Simulation summary

crystal  space group  case  functional  remark  result  lab value
antifluorite Na2Se  Fm-3m  -  HSE06@PBE  -  theoretical band gap Eg 2.96 eV  -
tetragonal C2HfNb  P4/mmm  (110) face, 4.6 Å film  DFT-PBE  -  DOS within ~0.2 eV of EF 0.328 states/eV per atom  -
InN3ScY  -  thin film exposing the (010) face, about 7 Å thick (on the ordered crystal's own axes)  DFT-HSE06  -  theoretical band gap Eg 2.28 eV  -
trigonal As2Ga3P  P3m1  neutral P antisite on the As site (site 1 of 2), under -0.75% of biaxial strain in the (0001) plane ({111} on the underlying cubic axes), 24-atom cell  DFT-PBE  -  avg. 1NN radial relaxation around the defect (+ outward, − inward) -0.060 Å; maximum host-atom displacement 0.080 Å  -
monoclinic ordered Mg0.5Zn0.5Cl2  C2/m  Ga incorporated on the Zn sublattice, 25% Ga  PBE+D3  -  net spin magnetic moment per cell 1 μ_B; highest spin moment of any atom 0.339 μ_B  -
TaWGe2Si2  C2/m  -  DFT-PBE  -  volume 15.1 Å³/atom  -
monoclinic ordered Ga0.875Al0.125P0.375As0.625  Pm  Si incorporated on the Ga sublattice (site 4 of 7), 14.3% Si  DFT-PBEsol  -  unit-cell edge length a 6.799 Å; unit cell dimension b 3.976 Å; c-axis lattice parameter 13.01 Å; avg. dopant–NN distance (4 neighbors) 2.398 Å; relative change in volume per atom -0.191 %  -
SnSi4C5  P3m1  P substituting for C (site 4 of 5), 1 in 15  GFN1-xTB (tight binding)  -  theoretical maximum gap around the Fermi energy 1.517 eV; theoretical E_gap (HOMO-LUMO) 0.000 eV  -
Si5CGe4  R3m  Bi substituting for Si (site 2 of 5), 1 in 15  DFT-r2SCAN  -  DOS within ~0.4 eV of EF 0.115 states/eV per atom  -
Hf2W2C3  R-3m  neutral Hf vacancy, 28-atom cell, from the pure elements  DFT-PBE  -  energy of formation 2.95 eV  -
ZrMoN2  P-6m2  -  DFT-PBEsol  -  stiffness matrix element C33 610.4 GPa; stiffness matrix element C44 174.4 GPa  -
triclinic ordered Ga0.75Al0.25As  P1  neutral As antisite on the Ga site (site 2 of 3), under +1% of biaxial strain in the (001) plane ({311} on the underlying cubic axes), 32-atom cell, from the pure elements  PET-OMat-S (machine-learned potential)  -  energy of formation 1.89 eV  -
monoclinic C3Ge2Si4Sn  Cm  -  PET-OMAD-S (machine-learned potential)  -  polycrystalline longitudinal sound velocity 7.077 km/s; transverse sound velocity vt of the polycrystalline aggregate 4.084 km/s; Debye temperature derived from elastic moduli 546.3 K  -
monoclinic GeMgO4Zn  C2/m  -  DFT-PBE  -  E_f -1.86 eV atom⁻¹  -
monoclinic ordered CuIn0.5Al0.5O2  C2/m  (010) face, 4.6 Å film  DFT-PBE  -  surface energy σ 0.90 J m⁻²  -
TiO2  P3221  -  DFT-PBEsol  -  E_f -2.98 eV atom⁻¹  TiO2 (phase not stated): formation enthalpy = -944.7 kJ/mol, or -3.264 eV/atom (298 K)
fergusonite yttrium orthoniobate  C2/c  (110) face, 14.4 Å film  DFT-PBE  -  surface energy σ 1.00 J m⁻²  -
monoclinic LaO6Sc2Y  Cm  (010) face, 5.1 Å film  DFT (LDA)  -  conduction band minimum below the vacuum level 1.81 eV  -
TiTaGe2Si2  C2  -  vdW-DF  doubtful: it includes the strain energy of another functional's geometry  E_f -0.13 eV atom⁻¹  -
tetragonal ordered Ge0.5Si0.5O2  P-421m  (100) face, 8.7 Å film  DFT-r2SCAN  -  E_vac − E_VBM 8.85 eV  -
LiAuSn  P63/mmc  Cd substituting for Au, 8.33% Cd  AM05  -  DOS within ~0.4 eV of EF 0.267 states/eV per atom  -
ZrTiN2  R-3m  (11-20) surface, 9.3 Å film  DFT-r2SCAN  -  work function φ 2.58 eV  -
tetragonal WSi2  I4/mmm  (001) surface, 11.8 Å film  CHGNet 0.3.0 (machine-learned potential)  -  surface energy σ 0.61 J m⁻²  -
orthorhombic Fe2Ni3Pt3  Pmm2  -  DFT-PBEsol  -  E_f -0.14 eV atom⁻¹  -
orthorhombic ordered Sc0.25In0.5Al0.25N  Pmmm  -  DFT-r2SCAN  doubtful: it includes the strain energy of another functional's geometry  excess enthalpy over a mechanical mixture of Pmmm Sc3AlN4 and Pmmm In3AlN4 42.35 meV/atom  -
cubic ordered Sc3Mg0.5Cd0.5C  Fm-3m  -  DFT-PBEsol  -  volume 18.8 Å³/atom  -
OsSe2  -  (001) film, about 9 Å thick  DFT-PBEsol  -  conduction band minimum below the vacuum level 4.57 eV  -
alpha-cristobalite silicon(IV) oxide  P43212  (001) face, 12.0 Å film  DFT-r2SCAN  -  conduction band minimum below the vacuum level 3.80 eV  SiO2 (amorphous): electron affinity = 0.9 eV (298 K)
monoclinic ordered Hf0.5Ti0.5O2  P2/c  (001) face, 5.1 Å film  DFT-PBE  -  theoretical smallest direct gap 2.897 eV  -
rhombohedral Au5Sb  R32  Sn incorporated on the Sb sublattice, 1 in 4  SCAN  doubtful: it includes the strain energy of another functional's geometry  substitution energy -0.48 eV  -
orthorhombic sodium borofluoride  -  neutral vacancy on the Na sublattice, 36-atom cell  DFT-PBEsol  -  avg. 1NN radial relaxation around the defect (+ outward, − inward) 0.046 Å; maximum host-atom displacement 0.077 Å  -
Sn4Se3S5  Cm  sheet, 1 layer  DFT-HSE06  -  theoretical smallest direct gap 1.751 eV  bulk SnS1.25Se0.75 (alloy, P-3m1): optical gap = 1.71 eV (300 K, piezoreflectance)